Simulation summary

monoclinic AgGeTaO5 (space group C2/c, no. 15), platinum substitutional on silver, site fraction 1/4
functional: DD-RSH-CAM
calculated widest gap near the Fermi level: 3.338 eV
calculated gap between filled and empty levels: 3.338 eV
net spin moment of the cell: 1 μB
largest spin moment on one atom: 0.748 μB

monoclinic magnesium cadmium telluride (MgCd7Te8) (space group Cm, no. 8)
functional: RS-DDH
calculated widest gap near the Fermi level: 1.513 eV
calculated gap between filled and empty levels: 1.513 eV

Ti4Pt4GeSi3 (space group I-42m), neutral Cu interstitial, 24-atom cell
functional: HSE06 hybrid DFT
calculated widest gap near the Fermi level: 1.328 eV
calculated gap between filled and empty levels: 0.000 eV

orthorhombic CsB3H8 (cesium octahydrotriborate) (space group Cmcm, no. 63), carbon substitutional on boron (5-fold site), site fraction 1/18
functional: HSEsol
remark: doubtful
calculated widest gap near the Fermi level: 2.614 eV

monoclinic CuAs3O8 (space group C2/m, no. 12)
functional: HSE06 hybrid DFT
calculated widest gap near the Fermi level: 0.976 eV
calculated gap between filled and empty levels: 0.976 eV

tetragonal indium gallium antimonide (In2Ga3Sb5) (space group I-4m2, no. 119)
functional: HSE06 hybrid DFT
calculated widest gap near the Fermi level: 0.419 eV
calculated gap between filled and empty levels: 0.419 eV
expt.: Ga0.6In0.4Sb (alloy, F-43m): band gap 0.4 eV (polycrystal, 300 K, electrical and optical)

monoclinic zinc tungstate
functional: HSE06 hybrid DFT
calculated widest gap near the Fermi level: 4.525 eV
calculated gap between filled and empty levels: 4.525 eV

sillimanite (Al2SiO5) (space group Pnma), Au substituting for Al (4-fold site), 1 in 8
functional: HSE06 hybrid DFT
calculated widest gap near the Fermi level: 3.973 eV
calculated gap between filled and empty levels: 1.683 eV
expt.: undoped Al2SiO5 (Pnma): band gap 9.1 eV (single crystal, XPS valence edge plus core-level electron energy loss onset)